According to GW (G₀W₀@PBE), trigonal Te (P3121) (+0.75% biaxial strain in the (10-10) plane) has a theoretical minimum direct band gap of 0.431 eV. Experimentally, unstrained Te (trigonal, P3121) has a band gap of 0.32 eV (quoted from earlier literature).